Computed values

| formula | space group | lab value | method | mean atomic volume [Å3/atom] |
|---|---|---|---|---|
| LiSmO2 | Pnma | - | r2SCAN | 12 |
| Sb₂O₃ | P4₁2₁2 | Sb2O3 (Fd-3m): volume = 17.34 Å³/atom (diffraction) | r2SCAN | 20 |
| LiMnTe₂ | Cm | - | r2SCAN | 28 |
| CsBaP | P4/nmm | - | r2SCAN | 43 |